DFT results

r²SCAN run on orthorhombic Mo2IrNi [Pmmm] finished: volumetric mass density = 13.17 g/cm3, average nearest-neighbor distance = 2.626 Å, cell parameter a = 2.709 Å, b-axis length = 3.881 Å, cell parameter along the c axis = 5.312 Å, average distance from the Ir site to its 12 nearest neighbors = 2.713 Å
r²SCAN run on tetragonal HfTaNbRu3 [P4mm] finished: volumetric mass density = 12.96 g/cm3, average nearest-neighbor distance = 2.723 Å, cell parameter a = 3.129 Å, cell parameter along the c axis = 9.883 Å, average distance from the Hf site to its 8 nearest neighbors = 2.772 Å
r²SCAN run on monoclinic CsRbNa2Cd2O4 [Cm] finished: volumetric mass density = 4.836 g/cm3, average nearest-neighbor distance = 2.315 Å, cell parameter a = 12.18 Å, b-axis length = 3.897 Å, cell parameter along the c axis = 8.135 Å, angle β between the conventional lattice vectors a and c = 100.3 deg
r²SCAN run on orthorhombic NbV3C4 [Pmm2] finished: volumetric mass density = 5.085 g/cm3, average nearest-neighbor distance = 1.964 Å, cell parameter a = 3.246 Å, b-axis length = 6.490 Å, cell parameter along the c axis = 4.554 Å, average distance from the Nb site to its 4 nearest neighbors = 2.072 Å
r²SCAN run on CaCu2GaGe [I4mm] finished: volumetric mass density = 5.909 g/cm3, average nearest-neighbor distance = 2.578 Å, cell parameter a = 4.169 Å, cell parameter along the c axis = 10.01 Å, average distance from the Cu site to its 4 nearest neighbors = 2.428 Å
r²SCAN run on monoclinic copper dialuminide (CuAl2) [P2/m] finished: volumetric mass density = 4.601 g/cm3, average nearest-neighbor distance = 2.607 Å, cell parameter a = 4.692 Å, b-axis length = 2.752 Å, cell parameter along the c axis = 6.575 Å, angle β between the conventional lattice vectors a and c = 92.29 deg [measured: CuAl2 (θ, tetragonal, I4/mcm): density 4.34 g/cm³]
r²SCAN run on monoclinic Cu2GaAlO2Se2 [C2] finished: volumetric mass density = 5.349 g/cm3, average nearest-neighbor distance = 2.068 Å, cell parameter a = 7.392 Å, b-axis length = 9.390 Å, cell parameter along the c axis = 4.938 Å, angle β between the conventional lattice vectors a and c = 131.5 deg
r²SCAN run on monoclinic Mg2Zn4S2TeSe3 [C2] finished: volumetric mass density = 4.318 g/cm3, average nearest-neighbor distance = 2.449 Å, cell parameter a = 5.748 Å, b-axis length = 17.20 Å, cell parameter along the c axis = 5.746 Å, angle β between the conventional lattice vectors a and c = 90.24 deg
HSE run on CdZn3TeSSe2 [Amm2] finished: volumetric mass density = 5.161 g/cm3, average nearest-neighbor distance = 2.493 Å, cell parameter a = 4.125 Å, b-axis length = 8.321 Å, cell parameter along the c axis = 11.74 Å, average distance between S and its 4 nearest neighbours = 2.455 Å
r²SCAN run on Nb3Rh [Pm-3n], +0.75% biaxial strain in the (001) plane finished: volumetric mass density = 9.194 g/cm3, average nearest-neighbor distance = 2.655 Å, min. Nb–1NN distance = 2.562 Å, maximum distance from Nb to its first-shell neighbors = 3.170 Å, strain perpendicular to the (001) plane = -0.444 %
r²SCAN run on orthorhombic Ta3W2Mo [Cmmm] finished: volumetric mass density = 16.61 g/cm3, average nearest-neighbor distance = 2.738 Å, cell parameter a = 3.219 Å, b-axis length = 13.70 Å, cell parameter along the c axis = 4.561 Å, average distance between W and its 8 nearest neighbours = 2.782 Å
r²SCAN run on tetragonal Ta2Co [I4/mcm] finished: volumetric mass density = 15.23 g/cm3, average nearest-neighbor distance = 2.559 Å, cell parameter a = 6.080 Å, cell parameter along the c axis = 4.965 Å, average distance from the Ta site to its 15 nearest neighbors = 2.970 Å [measured: a = 6.116, c = 4.969 Å (diffraction)]
r²SCAN run on Ti4WCo3 [P4/mmm] finished: volumetric mass density = 8.380 g/cm3, average nearest-neighbor distance = 2.588 Å, cell parameter a = 3.036 Å, cell parameter along the c axis = 11.87 Å, average distance from the W site to its 8 nearest neighbors = 2.676 Å
r²SCAN run on monoclinic Ba2MgZnAl [Cm] finished: volumetric mass density = 4.017 g/cm3, average nearest-neighbor distance = 3.072 Å, average distance between Zn and its 3 nearest neighbours = 2.768 Å, average distance between Mg and its 3 nearest neighbours = 2.834 Å
GGA-PBEsol run on Mg2Zn4Sb3As [Cm] finished: volumetric mass density = 5.697 g/cm3, average nearest-neighbor distance = 2.660 Å, cell parameter a = 15.92 Å, b-axis length = 4.204 Å, cell parameter along the c axis = 7.366 Å, angle β between the conventional lattice vectors a and c = 117.4 deg
r²SCAN run on tetragonal Zr2Al [I4/mcm] finished: volumetric mass density = 5.513 g/cm3, average nearest-neighbor distance = 2.852 Å, cell parameter a = 6.832 Å, cell parameter along the c axis = 5.407 Å, average distance from the Al site to its 10 nearest neighbors = 2.882 Å [measured: a = 6.854, c = 5.501 Å (powder, X-ray diffraction); Zr2Al (phase not stated): density 5.654 g/cm³ (X-ray density)]
r²SCAN run on hexagonal Hf2Zr3NbN6 [P-6m2] finished: volumetric mass density = 9.585 g/cm3, average nearest-neighbor distance = 2.253 Å, cell parameter a = 3.133 Å, cell parameter along the c axis = 16.46 Å, average distance from the Zr site to its 6 nearest neighbors = 2.281 Å
r²SCAN run on monoclinic YInF4 [C2/c] finished: volumetric mass density = 4.201 g/cm3, average nearest-neighbor distance = 2.210 Å, cell parameter a = 13.64 Å, b-axis length = 5.536 Å, cell parameter along the c axis = 6.121 Å, angle β between the conventional lattice vectors a and c = 107.0 deg
r²SCAN run on orthorhombic La6Al3Zn2Cd [Cmmm] finished: volumetric mass density = 5.762 g/cm3, average nearest-neighbor distance = 3.278 Å, cell parameter a = 5.323 Å, b-axis length = 15.98 Å, cell parameter along the c axis = 7.845 Å, average distance between Cd and its 14 nearest neighbours = 3.539 Å
r²SCAN run on tetragonal Mg4ZnAl [I422] finished: volumetric mass density = 2.593 g/cm3, average nearest-neighbor distance = 2.789 Å, average distance from the Zn site to its 10 nearest neighbors = 2.831 Å
r²SCAN run on monoclinic YScSe2O6F2 [Pm] finished: volumetric mass density = 3.801 g/cm3, average nearest-neighbor distance = 1.836 Å, cell parameter a = 4.248 Å, b-axis length = 6.841 Å, cell parameter along the c axis = 6.420 Å, angle β between the conventional lattice vectors a and c = 94.61 deg
r²SCAN run on Heusler HfCo2Ga finished: volumetric mass density = 11.33 g/cm3, average nearest-neighbor distance = 2.593 Å, cell parameter a = 5.987 Å, average distance from the Hf site to its 8 nearest neighbors = 2.593 Å [measured: a = 6.032 Å (298 K)]
r²SCAN run on monoclinic Nb4Au [C2/m] finished: volumetric mass density = 10.62 g/cm3, average nearest-neighbor distance = 2.747 Å, cell parameter a = 13.60 Å, b-axis length = 4.788 Å, cell parameter along the c axis = 2.747 Å, angle β between the conventional lattice vectors a and c = 96.21 deg
r²SCAN run on tetragonal Zn4SSeTe2 [I-42m] finished: volumetric mass density = 5.277 g/cm3, average nearest-neighbor distance = 2.453 Å, cell parameter a = 5.836 Å, cell parameter along the c axis = 11.60 Å, average distance between Zn and its 4 nearest neighbours = 2.525 Å
r²SCAN run on BaRhAg2 [R-3m] finished: volumetric mass density = 7.472 g/cm3, average nearest-neighbor distance = 2.836 Å, cell parameter a = 4.626 Å, cell parameter along the c axis = 16.40 Å, average distance from the Ag site to its 6 nearest neighbors = 2.773 Å
r²SCAN run on BaSr3I4Br4 [Pm] finished: volumetric mass density = 4.863 g/cm3, average nearest-neighbor distance = 3.309 Å, cell parameter a = 8.580 Å, b-axis length = 4.929 Å, cell parameter along the c axis = 9.910 Å, angle β between the conventional lattice vectors a and c = 90.34 deg
GGA-PBEsol run on tetragonal Cs2Li2SSe [P4mm] finished: volumetric mass density = 4.058 g/cm3, average nearest-neighbor distance = 2.884 Å, cell parameter a = 4.534 Å, cell parameter along the c axis = 7.777 Å, average distance from the Cs site to its 9 nearest neighbors = 3.525 Å
r²SCAN run on monoclinic ordered BaSe2.5S0.5 [C2] finished: volumetric mass density = 4.524 g/cm3, average nearest-neighbor distance = 2.543 Å, cell parameter a = 9.022 Å, b-axis length = 7.831 Å, cell parameter along the c axis = 7.289 Å, angle β between the conventional lattice vectors a and c = 90.17 deg
GGA-PBEsol run on Y2BiO2 [I4/mmm] finished: volumetric mass density = 7.078 g/cm3, average nearest-neighbor distance = 2.471 Å, cell parameter a = 3.837 Å, average distance from the Y site to its 4 nearest neighbors = 2.209 Å [measured: a = 3.872, c = 13.233 Å (ThCr2Si2 type, polycrystal, nominal O content x = 1.2, reductive, powder XRD Rietveld)]
r²SCAN run on tetragonal LaO2 [I41/amd] finished: volumetric mass density = 4.581 g/cm3, average nearest-neighbor distance = 2.337 Å, cell parameter a = 4.405 Å, cell parameter along the c axis = 12.77 Å, shortest interatomic distance involving La = 2.337 Å
r²SCAN run on orthorhombic KRbAg2O4 [Amm2] finished: volumetric mass density = 4.194 g/cm3, average nearest-neighbor distance = 2.182 Å, cell parameter a = 5.931 Å, b-axis length = 4.388 Å, cell parameter along the c axis = 12.30 Å, average distance between Rb and its 6 nearest neighbours = 2.840 Å
HSE run on post-aragonite strontium carbonate [Pmmn] finished: volumetric mass density = 4.124 g/cm3, average nearest-neighbor distance = 1.550 Å, cell parameter a = 5.128 Å, b-axis length = 5.203 Å, cell parameter along the c axis = 4.456 Å, shortest interatomic distance involving Sr = 2.614 Å [measured: SrCO3 (strontianite, Pnma): density 3.7 g/cm³ (298 K)]